DFT results

Ag2InGaSe4(100) slab (I-4), 6.0 Å film by PBE+D3 → ionization potential 5.39 eV
BN (P-6m2), sheet, 1 layer by HSE06@PBE → calculated lowest direct band-gap energy E_dir 6.114 eV [measured: BN (hexagonal (layered), P63/mmc): smallest direct gap 6.42 eV (film, 300 K, photocurrent excitation spectroscopy)]
potassium germanium fluoride (P-3), Vac_{K}⁰ defect, 27-atom cell, from the pure elements by vdW-DF-cx (remark: doubtful: it includes the strain energy of another functional's geometry) → energy of formation 7.61 eV
NbSiC2 (P3m1), Mo_{Nb} defect (site 2 of 2), 1 in 8 by DFT (r2SCAN) → cell length a 3.194 Å, c 10.99 Å, average bond length at the dopant site (4 nearest neighbors) 2.016 Å, volumetric strain based on volume per atom -0.864 %
NiAgAl2 (R-3m) by DFT (PBEsol) → D(E) averaged from about 0.2 eV below to about 0.2 eV above EF 0.372 states/eV per atom, Fermi-surface average of vF 7.243 10⁵ m/s
MoPt2-type VPt2(010) slab, 3.8 Å film by MEAM (force field) → surface energy per unit area 3.13 J/m^2
FeCoO2 (P4/mmm), (110) surface, 6.3 Å film by DFT (PBEsol) (remark: not the ground state) → average nearest-neighbor distance ⟨dNN⟩ 2.065 Å, vertical distance between the film's topmost and bottommost nuclei 4.338 Å, shortest interatomic contact 2.024 Å
TiNiGe2(100) slab (Pmn21), 7.7 Å film by DFT (PBEsol) → work function Φ 4.36 eV